Simulation summary

Within GW (G0W0@PBE), MgCaAsI (#25) is found to have a calculated smallest direct gap of 2.339 eV. Within GGA-PBE, titanium orthosilicate (TiSiO4) (#166) (lattice fixed to that of GeSiO4) is found to have a calculated smallest direct gap of 3.747 eV. Within HSE06 hybrid DFT, Ga2InP3 (#186) is found to have a calculated smallest direct gap of 1.682 eV. Within HSE03, ordered Sc0.75Al0.25N (#47) (+0.75% biaxial strain parallel to (100)) is found to have a calculated smallest direct gap of 1.175 eV. Within PBE+D3, Ga4CaBaO8 (#44) (+1% biaxial strain parallel to (001)) is found to have a calculated smallest direct gap of 3.176 eV. rhombohedral potassium niobate was studied in HSE06@PBE, where its calculated smallest direct gap equals 4.824 eV. Within MS2, Zr2SrBaO6 (#44) (remark: doubtful: the cell may not be fully relaxed) is found to have a calculated smallest direct gap of 3.504 eV. Al2Sc2YN5 (#166) was studied in GGA-PBE, where its calculated smallest direct gap equals 1.433 eV. Within GW (G0W0@PBE), w-boron nitride (#186) (at p = 4 GPa) is found to have a calculated smallest direct gap of 10.23 eV. In experiments on BN (hexagonal (layered), P63/mmc), the smallest direct gap is 6.42 eV (film, 300 K, photocurrent excitation spectroscopy). chalcopyrite silver aluminum telluride was studied in revPBE+D3(BJ), where its calculated smallest direct gap equals 1.246 eV. Measurements on it find a band gap of 2.35 eV (chalcopyrite). Within HSE06@PBE, AlGaAs2 (P-4m2) (+1.6% biaxial strain in the (001) plane) is found to have a calculated smallest direct gap of 1.623 eV. Within r2SCAN meta-GGA, ZrAl2SrO6 (#155) is found to have a calculated smallest direct gap of 3.990 eV. Within BLYP, BST50 (BaSrTi2O6) (#225) is found to have a calculated smallest direct gap of 1.820 eV. When BaSrTi2O6 (alloy, Pm-3m) is measured, the smallest direct gap is 3.96 eV (film, optical transmittance). B4N3P (Pmm2) was studied in PBE+D4, where its calculated smallest direct gap equals 1.254 eV. Within PBEsol0, AlScMgO4 (#160) (at p = 8 GPa) is found to have a calculated smallest direct gap of 6.996 eV. Within LAK, ordered Hf0.5Ti0.5O2 (#7) (-0.75% axial strain in the [001] direction) is found to have a calculated smallest direct gap of 4.015 eV. Within HSE06 hybrid DFT, NiHfGe (#216) is found to have a calculated smallest direct gap of 1.679 eV. Within HSE06 hybrid DFT, 51R-silicon carbide is found to have a calculated smallest direct gap of 4.104 eV. Experimentally, SiC (cubic, F-43m) has a smallest direct gap of 6.0 eV (300 K). Within GW (G0W0@PBE), KF (Fm-3m) (at 2.5 GPa) is found to have a calculated smallest direct gap of 10.19 eV. Experimentally, KF (Fm-3m) at ambient pressure has a band gap of 11.0 eV. Within HSE06@PBE, a nanosheet of germanium selenide (GeSe) (in-plane εxx = εyy = -0.8%) is found to have a calculated smallest direct gap of 1.170 eV. Within HSE06@PBE, Na3Ag2F5 (Immm) (+2% uniaxial strain along [001]) is found to have a calculated smallest direct gap of 3.361 eV. Within DFT-LDA, SiO2 (P42/mnm) (on the lattice of GeO2) is found to have a calculated smallest direct gap of 2.212 eV. hexagonal Na3Sb (P63/mmc) was studied in GW (G0W0@PBE), where its calculated smallest direct gap equals 1.040 eV. When it is measured, the band gap is 1.1 eV (hexagonal, Na3As type, n-type). Within HSE06@PBE, ordered Hf0.25Zr0.75O2 (#25) (+2.25% shear, axes [100] and [010]) is found to have a calculated smallest direct gap of 6.143 eV. In4Te5O (#8) was studied in HSE06@PBE, where its calculated smallest direct gap equals 1.334 eV. Within HSE06@PBE, InAl5N6 (Cm) (+1.2% biaxial strain in the (100) plane) is found to have a calculated smallest direct gap of 3.880 eV. AgK2SbCl6 (#225) was studied in GGA-PBE, where its calculated smallest direct gap equals 2.342 eV. Within PBE0@PBE, Be3CdSSe3 (#160) is found to have a calculated smallest direct gap of 4.102 eV. lanthanum yttrium oxide (LaYO3) (#156) was studied in GW (G0W0@PBE), where its calculated smallest direct gap equals 6.102 eV. Within GGA-PBE, wurtzite cadmium telluride (+1% biaxial strain parallel to (0001)) is found to have a calculated smallest direct gap of 0.586 eV. Experimentally, CdTe (P63mc) has a band gap of 1.47 eV (film, UV-Vis absorption). Within HSE06@PBE, Zn4SeS3 (P-43m) (at 10 GPa) is found to have a calculated smallest direct gap of 3.396 eV. ordered Sn0.1Si0.4Ge0.5 (#44) (+1.5% shear, axes [001] and [100]) was studied in GGA-PBE, where its calculated smallest direct gap equals 0.345 eV.